At the LDA level, B2 CaHg shows a density of states within about 0.4 eV of the Fermi level of 0.594 states/eV per atom.
At the PBEsol level, the (11-20) surface plane of 2H-AlP (9.7 Å film) shows an electron affinity of 4.02 eV.
At the PBE level, the (001) surface plane of rock-salt CdS (Fm-3m, no. 225) (13.5 Å film) (remark: doubtful: it includes the strain energy of another functional's geometry) shows a surface energy of 0.19 J/m².
According to PBEsol, the (010) surface of ZrNb3 (Cmmm) (4.8 Å film) has a surface energy of 2.04 J/m².
At the r2SCAN+D3(BJ) level, a sheet of InGaS2 (P63mc) (1 layer) (remark: doubtful) shows an ionization potential of 6.80 eV.
At the EAM (force field) level, the (110) surface of L10 NiCu (P4/mmm) (14.0 Å film) shows a surface energy of 2.67 J/m².
According to PBE, the (111) surface plane of AuCd3 (Pm-3m, no. 221) (9.8 Å film) (remark: doubtful: it includes the strain energy of another functional's geometry) has a surface energy of 0.26 J/m².
At the PBEsol level, a slab cut parallel to the (0001) plane of VSi2 (about 10 Å thick, with Mo for the outermost V) (remark: doubtful) shows a work function of 4.33 eV.
At the PET-OMat-S (machine-learned potential) level, HfMoN2 (P-6m2, no. 187) shows a volume of 10.9 Å³ per atom.
According to HSE06, NaNdS2 (R-3m, no. 166) has a net moment of 0.75 μB per atom.
At the PBEsol level, the (11-20) surface plane of AuAg3 (R-3m, no. 166) (8.6 Å film) shows a mean distance to the nearest neighbour of 2.792 Å, a distance between the film's outermost nuclei of 7.052 Å and a shortest distance between two atoms of 2.765 Å.
At the PBEsol+D3(BJ) level, the (11-20) surface plane of AlBN2 (P3m1, no. 156) (5.7 Å film) (remark: doubtful: it includes the strain energy of another functional's geometry) shows a surface energy of 1.30 J/m².
According to PBEsol, GaAl2B5N8 (Pm) has a mean distance from Al to its 4 nearest neighbours of 1.806 Å.
At the PBEsol level, the (110) surface plane of ordered Nb0.5Ta0.5C (P4/mmm, no. 123) (8.9 Å film) shows a work function of 3.60 eV.
At the r2SCAN+rVV10 level, the (110) surface plane of half-Heusler MnPtSb (4.4 Å film) shows a work function of 4.54 eV.
According to AM05, Ba3SrMo4O16 (P1, no. 1) has a calculated widest gap near the Fermi level of 3.950 eV and a calculated gap between filled and empty levels of 3.950 eV.
According to PET-OMAD-S+D3(BJ) (machine-learned potential), ordered AlAs0.5Sb0.5 (Pmn2_1, no. 31) has a shear modulus (Hill average) of 31.63 GPa, a Young's modulus (Hill average) of 81.17 GPa, a Poisson's ratio (Hill average) of 0.283, a Vickers hardness (empirical estimate) of 4.776 GPa, a longitudinal speed of sound in a polycrystal of 5.014 km/s and a transverse speed of sound in a polycrystal of 2.758 km/s.
According to PBEsol, MgO has a volume of 9.7 Å³ per atom. Experiment gives MgO (Fm-3m) a volume of 9.34 Å³/atom (diffraction).
At the rev-vdW-DF2 level, a sheet of MgIn2Se4 (R-3m) (2 layers) shows a mean distance to the nearest neighbour of 2.596 Å, a height between the outermost atoms of 23.51 Å and a mean spacing of the layers of 13.29 Å.
At the r2SCAN+D3(BJ)-ATM level, the (10-10) surface plane of hexagonal ReB2 (7.6 Å film) shows a calculated band gap of 0.00 eV.
According to LDA, a neutral Sn vacancy defect (next to 4 Ge) in ordered Sn0.5Ge0.5 (P-3m1, no. 164) (32-atom cell, Ge-rich) (remark: doubtful: it includes the strain energy of another functional's geometry) has a defect formation energy of 2.78 eV.
According to PBEsol, Ti at the vanadium position (4-fold site) in AlVC2 (P3m1, no. 156) (1 in 8) has a lattice constant a of 3.404 Å, a lattice constant c of 8.404 Å, a mean distance from the doped site to its 4 nearest neighbours of 2.097 Å and a change in volume per atom of 0.840 %.
At the PBEsol level, N at the O position (5-fold site) in BaSrTi2O6 (R3m, no. 160) (8.33% N) shows a net spin moment of the cell of 0.999 μB.
At the PET-MAD-S 1.6 (machine-learned potential) level, In6AsSb5 (P3m1, no. 156) shows a bulk modulus of 45 GPa.